Calculated properties

The (110) surface of TiMoRe2 [Fm-3m] (4.4 Å film) was studied in PBEsol, where its electron work function equals 4.23 eV.
tetragonal GdC2 (110) [I4/mmm] (7.8 Å slab) was studied in PBEsol (remark: not the ground state), where its electron work function equals 2.82 eV.
A phosphorus substitutional on oxygen (PO) in a sheet of SnO2 (with 4.17% phosphorus) was studied in PBEsol+D3(BJ) (remark: doubtful), where its EA equals 6.80 eV.
rhombohedral ScSbSe2Te [R3m] was studied in HSE06, where its calculated energy band gap equals 0.75 eV.
trigonal BaAg2S2 (10-11) [P-3m1] (13.5 Å slab) was studied in r2SCAN (remark: doubtful: it includes the strain energy of another functional's geometry), where its surface energy per unit area equals 0.65 J/m2.
monoclinic ordered Sn0.5Si0.5O2 [C2] was studied in SevenNet-0 (machine-learned potential), where its arithmetic mean of the Voigt and Reuss shear moduli equals 18.52 GPa, its Young's modulus (Voigt–Reuss–Hill average) equals 46.34 GPa, its highest Γ-point phonon frequency of the simulation cell equals 1011 1/cm, its ν_VRH equals 0.251, its longitudinal wave speed cL in a polycrystal equals 4.301 km s⁻¹ and its polycrystalline transverse sound velocity equals 2.479 km s⁻¹.
A neutral tin-on-germanium antisite defect (SnGe) (next to 3 Ge and 1 Sn) in trigonal SnGe4Si [P3m1] (cell size N_atoms = 24) was studied in PBEsol, where its average outward displacement of the defect's nearest neighbors equals 0.109 Å and its displacement d_max of the most displaced host atom equals 0.150 Å.
Within PBEsol, a zirconium substitutional on titanium (ZrTi) in orthorhombic Ti2WSi6 [C222] (substitution level 1/8) is found to have a DOS within ~0.4 eV of EF of 0.299 states/eV per atom.
Within PBE, a neutral Si-on-Ge antisite (3-fold site) in SnSi5C4Ge2 [P3m1] (36-atom cell) is found to have an average outward displacement of the defect's nearest neighbors of -0.041 Å and a displacement d_max of the most displaced host atom of 0.050 Å.
Within PBE, a manganese substitutional on aluminum (MnAl) (site 2 of 3) in triclinic Al3InGa2N6 [P1] (substitution level 1/9) (remark: doubtful) is found to have a largest on-site spin moment of 2.999 μB.
Within PBEsol, trigonal SrCaCu2Sb2 (11-20) [P-3m1] (4.5 Å slab) is found to have an EA of 2.93 eV.
orthorhombic LiCd5Ag6Sn4 [Fmm2] was studied in PET-MAD-S 1.6 (machine-learned potential) (remark: doubtful: it relaxed to a cell whose proportions differ from the given one's by over 8%), where its bulk modulus equals 60 GPa.
orthorhombic CoCuSi2 (010) [Pmc2_1] (17.3 Å slab) was studied in PBE, where its surface energy per unit area equals 1.58 J/m2.
Within LDA, tetragonal Sr2HfSnO6 [I4/m] is found to have an average volume per atom of 13.0 Å³ per atom.
When GeO2 (rutile, P42/mnm) is measured, the band gap is 4.68 eV (10 K, optical absorption). GeO2 [P43212] was studied in HSE06, where its calculated minimum direct band gap equals 5.115 eV.
Experimentally, C (Fd-3m) has a bulk modulus of 444.8 GPa (diamond, from elastic moduli). Within GFN1-xTB (tight binding), cubic diamond (C) is found to have a bulk modulus of 530 GPa.
Within rVV10, a 2D slab of monoclinic W2MoS6 [Cm] (1L) is found to have an average nearest-neighbor distance ⟨dNN⟩ of 2.435 Å, a thickness t measured between outermost atomic centres of 3.166 Å, an a of 3.214 Å and a b-axis lattice constant of 16.69 Å.
tetragonal V2MnFe [P4/mmm] was studied in PBEsol, where its formation energy per atom equals -0.25 eV per atom.
Within r2SCAN, neutral interstitial silicon (Si_i) in cubic Li15Si4 [I-43d] (Li-rich case, periodic cell with 38 atoms) (remark: doubtful: it includes the strain energy of another functional's geometry) is found to have an E_f of 1.38 eV.
Within r2SCAN+rVV10, a sheet of SnBiSbTe4 [R3m] (2 layers) (remark: doubtful) is found to have a VBM depth below vacuum of 4.84 eV.
Within PET-OMat-S (machine-learned potential), cubic HfCoSi [F-43m] is found to have an arithmetic mean of the Voigt and Reuss shear moduli of 56.60 GPa, a Young's modulus (Voigt–Reuss–Hill average) of 150.1 GPa, a second-order elastic constant C11 of 229.5 GPa, a second-order elastic constant C12 of 101.3 GPa, a second-order elastic constant C44 of 52.10 GPa and a ν_VRH of 0.326.
Within PBEsol, tetragonal RuIr (110) [P4/mmm] (11.4 Å slab) is found to have an average nearest-neighbor distance ⟨dNN⟩ of 2.608 Å, a film thickness (nucleus to nucleus) of 9.349 Å and a shortest interatomic contact of 2.579 Å.
Within HSE06@PBE, the (100) surface of GeSi3 [Pmn21] (7.8 Å film, hydrogen-capped) is found to have a calculated energy band gap of 1.84 eV.
Within rSCAN, orthorhombic ordered AlP0.5As0.5 (100) [Pmn2_1] (3.9 Å slab) (remark: doubtful: it includes the strain energy of another functional's geometry) is found to have a surface energy per unit area of 0.74 J/m2.
Experiment gives Y2O3 (Ia-3) a bulk modulus of 145 GPa. Within PBEsol, Y2O3 [Pbcn] is found to have a bulk modulus of 157 GPa.
Within PBE, orthorhombic BiAuO3 (010) [Ama2] (19.8 Å slab) (remark: doubtful: it includes the strain energy of another functional's geometry) is found to have a surface energy per unit area of 0.49 J/m2.
Neutral interstitial titanium (Ti_i) in tetragonal Y3Ti3Al2C2 [P4mm] (cell size N_atoms = 30) was studied in PBE, where its displacement d_max of the most displaced host atom equals 1.091 Å.
Within PBEsol, tetragonal MnFeAl2 [P4/mmm] is found to have an average volume per atom of 12.1 Å³ per atom.
The (100) surface of beta-Ga2O3 [C2/m] (11.9 Å film) was studied in LDA, where its VBM depth below vacuum equals 7.38 eV.
A neutral nitrogen vacancy (VN) in hexagonal MoN [P6_3/mmc] (N-rich case, periodic cell with 32 atoms) was studied in r2SCAN, where its E_f equals 1.57 eV.
The (001) surface of HgSb4 [P21/c] (19.1 Å film) was studied in PBE, where its surface energy per unit area equals 0.38 J/m2.
trigonal GeSiCSn [P3m1] was studied in PBEsol, where its a equals 3.704 Å and its c-axis lattice parameter equals 6.171 Å.